DFT results

Q: What does PBEsol give for Hf₃MoGa₂ [P2/m]?
A: The mean atomic volume is 18 Å³ per atom.

Q: What does PBEsol give for LaZnAl₃ [I4̄m2] (lattice parameters set to LaZnGa₃ values)?
A: The ρ × λ parallel to the c axis is 31.34 10⁻¹⁶ Ω m².

Q: What does r2SCAN+rVV10 give for Li2CaSe2 [P-3m1]?
A: The electron effective mass m* is 0.62 m_0.

Q: What does TPSS give for YCoH₆ [R3̄m]?
A: The electron effective mass m* is 0.70 m_0.

Q: What does SCAN give for GaP [I4mm]?
A: The DOS near EF (about ±0.2 eV) is 0.351 states/eV per atom and the average band velocity magnitude at EF is 8.459 10⁵ m/s.

Task: estimate the MACE-MPA-0+D3(BJ) (machine-learned potential) result for ordered Mg₀.₂₅Cd₀.₇₅O [P4̄3m] (ε_[110] = -1.5%, uniaxial) (remark: without LO-TO splitting).
Answer: top zone-centre optical mode 499 1/cm

Task: estimate the PBEsol result for Ga₃AlN₂P₂ [Cmm2].
Answer: mean atomic volume 15 Å³ per atom

Task: estimate the PBEsol result for NaLuO₂ [P6₃/mmc].
Answer: mean atomic volume 13 Å³ per atom

Task: estimate the PBEsol result for Ti2ZrMoN4 [P-6m2].
Answer: mean atomic volume 10 Å³ per atom

Task: estimate the r2SCAN+rVV10 result for Be3CdSeTe3 [R3m].
Answer: formation energy per atom -0.5 eV atom⁻¹

Q: What does PBEsol give for ordered Sn₀.₅Ge₃.₅C [I4̄m2]?
A: The mean atomic volume is 19 Å³ per atom.

Q: What does PET-OMat-S (machine-learned potential) give for LiTaOsGe [F4̄3m]?
A: The longitudinal wave velocity of the polycrystalline aggregate is 4.829 km s⁻¹, the polycrystalline shear wave velocity is 2.596 km s⁻¹ and the Debye temperature from elastic wave velocities is 353.3 K.

Q: What does r2SCAN+rVV10+SOC give for LaRu2Si2N [I4/mmm]?
A: The calculated electronic band gap is 0.0 eV.

Measurements on ZnTe (P63mc) find a band gap of 2.3 eV (nanostructure, micro-photoluminescence of single nanowires at room temperature).
Q: What does r2SCANh give for wurtzite ZnTe [P63mc]?
A: The calculated electronic band gap is 2.4 eV.

Task: estimate the HSE06 result for In2GeSTe2 [Fmm2].
Answer: DOS near EF (about ±0.4 eV) 0.355 states/eV per atom

Task: estimate the r2SCAN result for Lu₄SnC₂As [P6̄m2].
Answer: calculated electronic band gap 0.0 eV

Measurements on HfSiO4 (I41/amd) find a volume of 10.73 Å³/atom (diffraction).
Task: estimate the LDA result for HfSiO4 [I41/amd].
Answer: mean atomic volume 11 Å³ per atom

Task: estimate the PBEsol result for RbGaBiH [P3m1].
Answer: mean atomic volume 27 Å³ per atom

Q: What does N12 give for Ba₂CaTe₃ [P3̄m1]?
A: The C13 is 23.39 GPa, the C33 is 50.70 GPa, the C44 is 24.54 GPa, the ν_VRH is 0.262, the longitudinal wave velocity of the polycrystalline aggregate is 3.347 km s⁻¹ and the polycrystalline shear wave velocity is 1.901 km s⁻¹.

Task: estimate the r2SCAN result for TiMn₂Ga [Fm3̄m] (+1.2% (001) biaxial strain) (remark: doubtful).
Answer: lowest optical-branch frequency at the BZ center (negative for an imaginary mode) 175.7 1/cm

Task: estimate the SevenNet-0 (machine-learned potential) result for ordered MgS₀.₂₅Te₀.₇₅ [Pmm2].
Answer: formation energy per atom -1.0 eV atom⁻¹

Q: What does rVV10 give for Ba₂TlVO₆ [I4/m]?
A: The electron effective mass m* is 0.32 m_0.

Q: What does SevenNet-l3i5 (machine-learned potential) give for Ta₂TiCN₂ [Ama2] (remark: without LO-TO splitting)?
A: The top zone-centre optical mode is 751 1/cm.

Q: What does PET-OMat-S+D3(BJ) (machine-learned potential) give for InGa5Sb5As [P3m1]?
A: The C44 is 23.79 GPa, the ν_VRH is 0.270, the theoretical Vickers hardness (Hv, empirical model) is 3.994 GPa, the longitudinal wave velocity of the polycrystalline aggregate is 3.906 km s⁻¹, the polycrystalline shear wave velocity is 2.192 km s⁻¹ and the Debye temperature from elastic wave velocities is 236.8 K.

Task: estimate the GAM result for Li₂TlPO₄ [I4̄2m].
Answer: calculated direct gap Eg,dir 3.555 eV

Task: estimate the r2SCAN result for Ga₂AlSb₃ [Pmm2].
Answer: mean atomic volume 29 Å³ per atom

Task: estimate the r2SCAN result for PbMgSSe [C2/m] (remark: without LO-TO splitting).
Answer: top zone-centre optical mode 344 1/cm

In experiments on unstrained Ag (P63/mmc), the volume is 17.81 Å³/atom (diffraction).
Q: What does PBEsol give for hcp Ag [P63/mmc] (-1% biaxial strain in the (11-20) plane)?
A: The mean atomic volume is 17 Å³ per atom.

Task: estimate the r2SCAN result for InAl₅GaP₄Sb₃ [Cm].
Answer: directionally averaged hole effective mass (harmonic mean) 0.336 m_0, maximum zone-centre vibrational frequency of the computational cell 426.2 1/cm and InGa₆P₄Sb₃–InAl₆P₄Sb₃ mixing energy (Cm endmembers as reference) 6.936 meV per atom

Task: estimate the PBEsol result for CaAgZn₂ [R3̄m].
Answer: lowest optical-branch frequency at the BZ center (negative for an imaginary mode) 50.45 1/cm, phonon-limited basal-plane resistivity at 300 K 13.36 μΩ·cm, c-axis ρe-ph at 300 K 29.47 μΩ·cm, λe-ph 0.575 and electron mean free path at 300 K 7.120 nm

Task: estimate the r2SCAN result for RbBaAs [P4/nmm] (remark: without LO-TO splitting).
Answer: top zone-centre optical mode 122 1/cm

As measured, unstrained AgAlO2 (Pna21) has a band gap of 2.83 eV.
Task: estimate the GW (G0W0 from PBEsol) result for orthorhombic AgAlO₂ (ε_[001] = +4.5%, uniaxial).
Answer: calculated electronic band gap 2.2 eV